Simulation summary

| crystal | space group | system | experimental value | theory | remark | result |
|---|---|---|---|---|---|---|
| wurtzite AlN with zirconium substituted on 6.25% of cation sites and a compensating cation-vacancy concentration of 2.08% of cation sites | - | (0001) layer biaxially strained by -2%, one Al44Zr3N48 quasirandom cell, no configurational averaging | - | r2SCAN+rVV10 | not checked against measurements | cell parameter a 3.086 angstrom; c-axis length 5.025 angstrom |
| wurtzite ZnO with Sr on 16.7% of the cation sites | - | stress-free, one quasi-random Zn40Sr8O48 cell | - | HSE | not checked against measurements | cell parameter a 3.367 angstrom; c-axis length 5.329 angstrom |
| rutile TiO2 | - | (001) film strained 25% of the way to the lattice of IrO2, space group P42/mnm, the ideal rutile cell's axes a ≤ b | - | LDA | not checked against measurements | lattice parameter along the a axis 4.524 angstrom; b-axis length 4.524 angstrom; cell length c 2.931 angstrom; cell volume per formula unit 29.99 Å3 |
| polar orthorhombic (Pca21) ZrO2 with Er on 12.5% of the cation sites and compensating vacancies on 3.12% of the O sites | - | stress-free, one quasi-random Zr28Er4O62 cell | - | GGA-PBEsol | not checked against measurements; a more distorted form of the stress-free polar phase is lower | cell parameter a 5.267 angstrom; b-axis lattice constant 5.086 angstrom; c-axis length 5.135 angstrom |
| Mg-doped polar orthorhombic Hf0.5Zr0.5O2 (Pca2₁) with Mg on 3.12% of cation sites and charge-compensating vacancies on 1.56% of O sites | - | (001) layer biaxially strained by -2%, one Zr16Hf15MgO63 quasirandom cell, no configurational averaging | - | r²SCAN | not checked against measurements | cell parameter a 5.153 angstrom; b-axis lattice constant 4.948 angstrom; c-axis length 5.154 angstrom |
| BaTiO3 perovskite | - | (001) film clamped to the lattice of SrMoO3, space group Cm, pseudocubic axes a ≤ b | - | r2SCAN+rVV10 | not checked against measurements | lattice parameter along the a axis 3.961 angstrom; b-axis length 3.961 angstrom; cell length c 4.074 angstrom; cell volume per formula unit 63.93 Å3; mean interoctahedral B–X–B bond angle 172.7 °; max. cell-angle deviation from 90° 0.1 ° |
| random zinc-blende Cd0.5Mg0.5Te alloy | - | - | - | r²SCAN | - | cell length a 6.511 angstrom; average Cd-Te bond length, d_avg 2.839 angstrom; average Mg-Te bond length, d_avg 2.800 angstrom |
| In2Li3 | R-3m | - | - | r²SCAN | - | lattice parameter a (hexagonal setting) 4.733 angstrom; lattice parameter c (hexagonal setting) 14.648 angstrom |
| Au2SrSi2 | I4/mmm | - | a = 4.37, c = 10.14 Å (ThCr2Si2 type, single crystal, X-ray diffraction) | r²SCAN | - | unit-cell edge length a 4.428 angstrom; unit cell dimension c 10.123 angstrom |
| Ta2C | P-3m1 | - | - | r²SCAN | - | unit-cell edge length a 3.110 angstrom; unit cell dimension c 4.942 angstrom; formation energy from the elements (against diamond) -0.73 eV/atom |
| Ga0.75Sc0.25N in the flat-layer P6_3/mmc-type hexagonal structure (planarity imposed), 2.08% of cation sites occupied by In | - | zero external stress, random alloy modelled by one Ga35Sc12InN48 SQS | - | GGA-PBEsol | not checked against measurements | cell parameter a 3.425 angstrom; c-axis length 4.580 angstrom |
| polar orthorhombic (Pca21) HfO2 with Be on 6.25% of the cation sites and compensating vacancies on 3.12% of the O sites | - | stress-free, one quasi-random Hf30Be2O62 cell | - | r2SCAN+rVV10 | not checked against measurements | cell parameter a 5.210 angstrom; b-axis lattice constant 5.029 angstrom; c-axis length 5.047 angstrom |
| layered hexagonal (held flat) GaN with Y on 8.33% of the cation sites | - | clamped to the wurtzite phase's (0001) plane at -1% biaxial strain, one quasi-random Ga44Y4N48 cell | - | LDA | not checked against measurements | cell parameter a 3.174 angstrom; c-axis length 5.232 angstrom |
| rutile TiO2 with 1 Ti replaced by Y and 1 by Ta in a supercell of 16 formula units | - | lowest-energy config. found, stress = 0, SG Cm, ideal rutile axes, a ≤ b | - | GGA-PBEsol | not checked against measurements; the rutile cell can't hold a distortion that may lower it | lattice parameter along the a axis 4.632 angstrom; b-axis length 4.632 angstrom; cell length c 2.988 angstrom; cell volume per formula unit 32.05 Å3; max. cell-angle deviation from 90° 0.5 ° |
| wurtzite GaN with Ca on 4.17% of the cation sites and Nb on 2.08% of the cation sites | - | stress-free, one quasi-random Ga45Ca2NbN48 cell | - | HSE | not checked against measurements | cell parameter a 3.216 angstrom; c-axis length 5.206 angstrom |
| orthorhombic IrSi | - | - | a = 5.546 Å (powder, on the paper's own axes) | r²SCAN | the lattice has imaginary phonons at 295 K in one or more functionals | unit-cell edge length a 5.5417 angstrom; cell length b 3.2534 angstrom; unit cell dimension c 6.2696 angstrom |
| AlN (wurtzite), Ca content 16.7% and Si content 16.7% of cation sites | - | (0001) layer biaxially strained by -3%, one Al32Ca8Si8N48 quasirandom cell, no configurational averaging | - | GGA-PBEsol | not checked against measurements | cell parameter a 3.092 angstrom; c-axis length 5.186 angstrom |
| Si-doped rocksalt Al0.67Sc0.33N with Si on 18.8% of cation sites and charge-compensating cation vacancies on 6.25% | - | zero external stress, random alloy modelled by one Al20Sc16Si9N48 SQS | - | GGA-PBEsol | not checked against measurements | cell parameter a 4.189 angstrom |
| Ruddlesden-Popper phase Sr4Ti3O10 | - | (001) film at +3% biaxial strain, space group Aea2, the ideal Ruddlesden-Popper cell's axes a ≤ b | - | r2SCAN+rVV10 | not checked against measurements; the Ruddlesden-Popper cell can't hold tilts that may lower it | lattice parameter along the a axis 4.010 angstrom; b-axis length 4.010 angstrom; cell length c 27.508 angstrom; cell volume per formula unit 221.18 Å3; mean interoctahedral B–X–B bond angle 171.3 ° |
| AlN in the flat-layer P6_3/mmc-type hexagonal structure (planarity imposed), 4.17% of cation sites occupied by Gd | - | zero external stress, random alloy modelled by one Al46Gd2N48 SQS | - | r²SCAN | not checked against measurements | cell parameter a 3.324 angstrom; c-axis length 4.211 angstrom |
| zincblende GaN with 50% In cation substitution | - | zero external stress, random alloy modelled by one Ga24In24N48 SQS | - | GGA-PBEsol | not checked against measurements | cell parameter a 4.739 angstrom |
| BaZrO3 perovskite | - | (111) epilayer with -2% biaxial strain, sp. gr. P-1, pseudocubic a ≤ b ≤ c | - | r2SCAN+rVV10 | not checked against measurements; its symmetry isn't settled | lattice parameter along the a axis 4.154 angstrom; b-axis length 4.161 angstrom; cell length c 4.163 angstrom; cell volume per formula unit 71.91 Å3; mean interoctahedral B–X–B bond angle 172.4 °; max. cell-angle deviation from 90° 1.4 ° |
| wurtzite AlN doped with 4.17% B on the cation sites | - | (0001) layer biaxially strained by 0%, one Al46B2N48 quasirandom cell, no configurational averaging | - | r²SCAN | not checked against measurements | cell parameter a 3.086 angstrom; c-axis length 4.946 angstrom |
| wurtzite-phase ZnO with an uncompensated oxygen vacancy concentration of 6.25% of O sites | - | σ = 0, Zn48O45 supercell | - | LDA | not checked against measurements | cell parameter a 3.155 angstrom; c-axis length 5.090 angstrom |